First-principles data

crystal & symmetry & theory & result & measured \\
\hline
Ba$_{2}$GdInTe$_{5}$ & Cmc2$_{1}$, no. 36 & AM05 & spin moment of gadolinium 6.89 Bohr magnetons & - \\
TbVO4 & I41/amd & B3LYP & isotropic modulus of rigidity 52.5 GPa; aggregate Young's modulus 139 GPa; polycrystalline Poisson's ratio ν 0.324; C11 238 GPa; C12 42.2 GPa; C13 84.3 GPa & C11 240 GPa, C12 55 GPa \\